DFT results

When PbAs2O6 (P-31m) is calculated with SevenNet-0 (machine-learned potential), the Hill shear modulus is 48.53 GPa, the VRH Young's modulus is 126.0 GPa, the elastic constant C11 is 227.8 GPa, the elastic constant C12 is 91.39 GPa, the elastic constant C13 is 57.42 GPa and the elastic constant C33 is 124.7 GPa. We ran WC on the (111) surface plane of Cr (Im-3m) (t_film = 6.5 Å) (remark: doubtful: it includes the strain energy of another functional's geometry) and found that its surface formation energy is 3.88 J m-2. As measured, Cr (Im-3m) has a mean surface energy of 2.3 J/m² (solid at melting point). We ran r2SCAN+rVV10 on an ultrathin sheet of 3R-MoS2 (R3m) (thickness 1 layer) and found that its hole effective mass (harmonic mean over directions) is 0.561 m₀. When the (010) surface of FeB-type YNi (Pnma) (8.2 Å film) is calculated with PBEsol, the calculated Eg is 0.00 eV. We ran PET-OMat-S+D3(BJ) (machine-learned potential) on zinc-blende CdSe (F-43m) and found that its average volume per atom is 28.7 Å3/atom. As measured, CdSe (P63mc) has a volume of 28.05 Å³/atom (diffraction). We ran revPBE on the (11-20) surface plane of indium vanadium carbide (InVC2) (R3m) (t_film = 6.8 Å) and found that its IP is 3.86 eV. When ordered SnSe0.625S0.375 (Cm) is calculated with rev-vdW-DF2, the effective mass of electrons is 0.21 m₀. When a substitutional Mo impurity at the Nb site (MoNb) in lithium tantalum niobium oxide (Li2TaNbO6) (R3) (1-in-4 replacement) is calculated with PBE, the a-axis length is 5.182 Å, the lattice constant c is 13.93 Å, the mean dopant–neighbour distance over the 6 closest atoms is 1.981 Å and the relative change in volume per atom is -0.469 %. When the neutral Cu vacancy (VCu) in copper gallium aluminum oxide (Cu2GaAlO4) (C2/m) (in-plane strain: +2.4% biaxial, plane: (10-10), cell size: 32 atoms, μi = μi(pure element)) is calculated with PBEsol, the formation energy is 1.18 eV. When the (100) surface plane of ordered Zr0.5Ti0.5Si (Pmn21) (t_film = 3.7 Å) is calculated with PBE, the density of states within about 0.2 eV of the Fermi energy is 0.734 states/eV per atom. When scandium titanium nitride (Sc3TiN4) (Pm-3m) is calculated with PET-OMat-S (machine-learned potential), the average volume per atom is 11.0 Å3/atom. When zirconium nitride (ZrN) (P63/mmc) is calculated with PBEsol, the average volume per atom is 12.3 Å3/atom. As measured, ZrN (Fm-3m) has a volume of 11.99 Å³/atom (diffraction).